DFT results

## tetragonal TmIrPt₂B in P4mm
DFT-PBE results
ΔH_f: -0.8 eV atom⁻¹

## tetragonal SrNi₂Si₄ in I4/mmm
DFT-r2SCAN results
V/N: 19 A^3/atom

## orthorhombic Li₂MgGeS₄ in Pmn2₁
DFT-HSE06 results
calculated energy gap: 3.9 eV

## orthorhombic CeIrGe in Pnma
DFT-r2SCAN results
largest atomic magnetic moment: 0.61 Bohr magnetons
saturation magnetisation μ_0M_s: 0.17 T
spin polarization ratio at the Fermi energy (absolute value): 49 %
energetic preference for ferromagnetism over the lowest-lying alternative ordering: 10 meV per magnetic atom

## hexagonal TlCdVO₄ in P6₃
DFT-r2SCAN results
ΔH_f: -1.9 eV atom⁻¹

## trigonal K₃Au(N₃)₂ in P3̄m1
DD-RSH-CAM with spin-orbit coupling results
calculated DD-RSH-CAM direct–fundamental gap difference E_g,dir − E_g: 0.27 eV

## CoMnF4 in Cm
r2SCAN+U results
largest atomic magnetic moment: 4.25 Bohr magnetons
saturation magnetisation μ_0M_s: 0.00 T
energetic preference for ferromagnetism over the lowest-lying alternative ordering: -12.2 meV per magnetic atom

## orthorhombic YScSe₃ in Pnma
DFT-r2SCAN results
ΔH_f: -2.1 eV atom⁻¹

## monoclinic Li₃BeO(PO₄) in P2₁
DFT-r2SCAN results
net spin moment: 0.0 μB per atom

## tetragonal La₅Re₃N₁₁ in P4/mmm
DFT-r2SCAN results
density: 8.99 g/cc
energy relative to competing phases: 45 meV/atom
energy of cohesion: 6.08 eV atom⁻¹
density of states at the Fermi level: 0.23 per eV per atom

## BaAg2S2 in P-3m1
AFQMC on cohesion (against r2SCAN+rVV10) results
ΔE_coh (AFQMC − DFT): -0.27 eV atom⁻¹

## cubic CsPaSe₃ in Pm3̄m
DFT-r2SCAN results
density: 5.93 g/cc
energy relative to competing phases: -43 meV/atom
energy of cohesion: 4.59 eV atom⁻¹

## orthorhombic AcSiO₂N in Cmc2₁
DFT-r2SCAN results
ΔH_f: -2.8 eV atom⁻¹

## Li3As in P63/mmc
r2SCANh results
V/N: 16 A^3/atom
observed: volume 16.27 Å³/atom (diffraction)

## tetragonal EuAuSi in I4₁md
DFT-r2SCAN results
largest atomic magnetic moment: 6.77 Bohr magnetons
saturation magnetisation μ_0M_s: 0.00 T
spin polarization ratio at the Fermi energy (absolute value): 0.0 %
energetic preference for ferromagnetism over the lowest-lying alternative ordering: -1.8 meV per magnetic atom

## orthorhombic Mn₂PN₃ in Cmc2₁
DFT-r2SCAN results
density: 4.61 g/cc
energy of cohesion: 4.71 eV atom⁻¹

## tetragonal YCoGa₅ in P4/mmm
DFT-r2SCAN results
shear modulus: 61.3 GPa
Young's modulus E: 152 GPa

## hexagonal YCuSi in P6₃/mmc
DFT-PBE results
V/N: 19 A^3/atom
observed: volume 18.49 Å³/atom (diffraction)

## monoclinic Cs₄Sn₂S₅ in Cm
DFT-r2SCAN results
density: 3.55 g/cc
energy relative to competing phases: 17 meV/atom
energy of cohesion: 3.32 eV atom⁻¹

## cubic Ni₂ZrAl in Fm3̄m
DFT-r2SCAN results
bulk modulus B_0: 164 GPa

## triclinic TlAg₃Te₂ in P1̄
r2SCAN+rVV10 results
shear modulus: 10.6 GPa
Young's modulus E: 29.1 GPa

## MnPtO4 in I41md
DFT-r2SCAN results
density: 8.66 g/cc
energy relative to competing phases: 20 meV/atom
energy of cohesion: 4.68 eV atom⁻¹

## rhombohedral NaBiMgIrO₆ in R3
DFT-r2SCAN results
largest atomic magnetic moment: 0.62 Bohr magnetons
saturation magnetisation μ_0M_s: 0.00 T

## orthorhombic ScOI in Pmmn
DFT-r2SCAN results
net spin moment: 0.0 μB per atom

## trigonal SrRu₂O₆ in P3̄1m, double counting: following, kelvin: 600
PBEsol+DMFT at 600 K, paramagnetic results
charge gap of the paramagnetic DMFT solution: 0.0 eV
largest screened local moment along one axis from paramagnetic DMFT: 1.5 Bohr magnetons
highest DMFT-calculated instantaneous local moment along the quantization axis: 2.13 Bohr magnetons
observed: SrRu2O6 (P-31m): band gap 0.4 eV (single crystal, 10 K, Ru L3 RIXS)

## orthorhombic EuLuAgTe₃ in Cmcm
r2SCAN+rVV10 results
calculated smallest valence-to-conduction band separation at the same k-point: 0.33 eV

## tetragonal NaCuSe in P4/nmm, temperature: 300, doping: 20
a constant relaxation time in r2SCAN with spin-orbit coupling results
thermopower at 300 K for electron doping of 10²⁰ cm⁻³ within the constant scattering time approximation: -25 μV K⁻¹
thermopower at 300 K for hole doping of 10²⁰ cm⁻³ within the constant scattering time approximation: 197 μV K⁻¹

## orthorhombic BaAg₂SnSe₄ in I222
DFT-HSE06 results
calculated smallest valence-to-conduction band separation at the same k-point: 1.24 eV

## orthorhombic RbCu₂Br₃ in Cmcm, compare: mixture
DFT (LDA) results
volume in the local-density approximation: 25.18 A^3/atom
LDA formation energy: -0.760 eV atom⁻¹

## trigonal Rb₃Bi₂Br₉ in P321
r2SCAN+rVV10 results
net spin moment: 0.0 μB per atom

## monoclinic CaMn₂F₁₀ in C2
r2SCAN+U results
remark: the magnetic order is undecided
net spin moment: 0.0 μB per atom

## orthorhombic CaPtAl in Pnma, ISPIN = 1
DFT-r2SCAN results
density: 7.29 g/cc
energy of cohesion: 4.82 eV atom⁻¹
density of states at the Fermi level: 0.42 per eV per atom